Calculated properties

PaAs (Fm-3m) was studied in r²SCAN, where its mass density equals 10.52 g/cm3, its ΔE vs. competing phases equals -166 meV/atom, its E_coh equals 5.83 eV/atom and its D(EF) equals 0.82 per eV per atom. Within r²SCAN, YZr2Sn (I4/mmm) is found to have an enthalpy of formation of -0.3 eV/atom. Within r2SCANh, Ge2Sb2Se5 (P-3m1) is found to have an enthalpy of formation of -0.2 eV/atom. BaMg5O6 (C2/m) was studied in r²SCAN, where its bulk elastic modulus equals 127 GPa. Pr3TiSb5 (P63/mcm) was studied in r²SCAN (remark: without scattering by electrons; metallic, and in good metals electrons carry most of the heat; the lattice part leaves out scattering by electrons, so may be too high), where its Wiedemann–Franz estimate of κe at T = 300 K equals 14.00 W m-1 K-1, its κL along a at 300 K (BTE, r2SCAN) equals 1.56 W m-1 K-1, its κL along b at 300 K (r2SCAN, phonon BTE) equals 1.56 W m-1 K-1, its lattice thermal conductivity along [001] at 300 K obtained by solving the BTE with r2SCAN force constants equals 2.25 W m-1 K-1, its isotopically pure average lattice thermal conductivity at 300 K (r2SCAN, BTE) equals 1.81 W m-1 K-1 and its maximum directional lattice thermal conductivity at 300 K from the Boltzmann transport equation with r2SCAN equals 2.25 W m-1 K-1. PrMgGa (P-62m) was studied in PBEsol, where its mean atomic volume equals 24 Å3/atom. In the lab, PrMgGa (P-62m) shows a volume of 24.39 Å³/atom (diffraction). Hf2TlC (P63/mmc) was studied in r²SCAN, where its mass density equals 13.43 g/cm3, its ΔE vs. competing phases equals -44 meV/atom, its E_coh equals 6.37 eV/atom and its D(EF) equals 0.23 per eV per atom. Experimentally, it has a density of 13.65 g/cm³ (M2AX (211 MAX phase), theoretical density from lattice parameters). The (33-1) surface of Cd2BeTe3 (Cc) was studied in r2SCAN+rVV10, where its surface energy equals 0.4 J/m2. InGeSe (R-3m) (temperature: 600, bands: hse06, carriers: holes, doping: 19) was studied in perturbation theory (r2SCAN), where its electronic relative permittivity εel provided to AMSET equals 9.1. Within r²SCAN, ZnBe3Te4 (P-43m) is found to have a κL along a at 300 K (BTE, r2SCAN) of 24.18 W m-1 K-1, a κL along b at 300 K (r2SCAN, phonon BTE) of 24.18 W m-1 K-1, a lattice thermal conductivity along [001] at 300 K obtained by solving the BTE with r2SCAN force constants of 24.18 W m-1 K-1, a cutoff MFP giving half of the total lattice thermal conductivity at 300 K by the BTE with the r2SCAN meta-GGA of 140.9 nm, an isotopically pure average lattice thermal conductivity at 300 K (r2SCAN, BTE) of 27.29 W m-1 K-1 and a four-phonon contribution to the total scattering rate of heat-carrying phonons at 300 K (r2SCAN) of 8.3 %. Ga4TeSe3 (Cm) was studied in an optimally tuned hybrid (PBE-based, with a spin-orbit correction), where its calculated Eg,dir − Eg,fund (OT hybrid functional) equals 0.00 eV. Within r2SCAN+U+rVV10, 2H delafossite YCuO2 is found to have a mass density of 5.03 g/cm3 and a ΔE vs. competing phases of 25 meV/atom.